Simulation summary

crystal & symmetry & method & remark & result & experiment \\
\hline
PdBaS2 & Cmcm & r²SCAN and r²SCAN+rVV10 & - & electronic dielectric constant 7.04; ionic permittivity 13.3; n 2.65; birefringence magnitude 0.683; below-gap reflectance 0.205; clamped-ion polarisability 16.1 Å³ per formula unit & - \\
IrCs4O4 & C2/m & hybrid DFT (HSE06) & - & electronic dielectric constant 3.54; n 1.88; birefringence magnitude 0.219; below-gap reflectance 0.094; clamped-ion polarisability 24.5 Å³ per formula unit & - \\
BaSn3Te4 & Cmmm & r²SCAN and r²SCAN+rVV10 & has imaginary modes & electronic dielectric constant 22.3; n 4.72; birefringence magnitude 0.201; below-gap reflectance 0.423; clamped-ion polarisability 58.2 Å³ per formula unit; highest longitudinal-optic (LO) polar mode frequency 140 cm⁻¹ & - \\
Mg3N2 & P63/mmc & DFT (r2SCAN) & - & electronic dielectric constant 4.94; ionic permittivity 8.07; n 2.22; birefringence magnitude 0.146; below-gap reflectance 0.144; clamped-ion polarisability 8.48 Å³ per formula unit & Mg3N2 (Ia-3): refractive index 2.3 (film, at 886 nm, spectroscopic ellipsometry) \\
CaNb2O11P2 & C2/c & DFT (r2SCAN) & - & electronic dielectric constant 3.87; ionic permittivity 17.6; n 1.97; birefringence magnitude 0.087; below-gap reflectance 0.106; clamped-ion polarisability 24.6 Å³ per formula unit & - \\
In7S10 & R32 & hybrid DFT (HSE06) & - & electronic dielectric constant 5.23; n 2.29; birefringence magnitude 0.092; below-gap reflectance 0.153; clamped-ion polarisability 62.4 Å³ per formula unit & - \\
AuAgP3 & C2/m & DFT (r2SCAN) & - & electronic dielectric constant 13.6; ionic permittivity 2.72; n 3.69; birefringence magnitude 0.444; below-gap reflectance 0.329; clamped-ion polarisability 18.8 Å³ per formula unit & - \\
ZnPtC4N4 & P42/mcm & hybrid DFT (HSE06) & - & electronic dielectric constant 2.56; n 1.60; birefringence magnitude 0.124; below-gap reflectance 0.053; clamped-ion polarisability 15.7 Å³ per formula unit & - \\